Formula, Space group, Case, Method, Remark, Result, experiment
Ti2N2O, I4/mmm, -, HSE06, -, theoretical lowest direct bandgap 2.146 eV, -
La2PSb, P4/mmm, -, r²SCAN+rVV10, -, density of states within about 0.2 eV of the Fermi energy 0.061 states/eV per atom, -
Cs4AuHCl2, P2/m, -, HSE06, -, average volume per atom 44 A^3/atom, -
ZnNbF6, P312, -, LDA, -, elastic stiffness coefficient c33 120.5 GPa; elastic stiffness coefficient c44 43.30 GPa; Poisson's ratio from the Hill-averaged bulk and shear moduli 0.322; longitudinal wave velocity of the polycrystalline aggregate 4.559 km s⁻¹; polycrystalline shear wave velocity 2.338 km s⁻¹; θD^el 341.4 K, -
Ti2V2Au, I4/mmm, -, GAM, -, theoretical energy band gap 0.0 eV, -
In3GaN4, I-42m, +1% biaxial strain in the (001) plane, B3LYP, -, theoretical lowest direct bandgap 1.252 eV, -
Ti4GaC2Se, P-6m2, -, AM05, -, formation enthalpy -1.0 eV per atom, -
3R-MoSSe, -, -, r²SCAN+D3(BJ), without LO-TO splitting, top zone-centre optical mode 442 cm-1, "MoSSe (Janus 2H-type monolayer, P3m1): highest zone-centre phonon 441 cm⁻¹ (monolayer, 298 K, Raman)"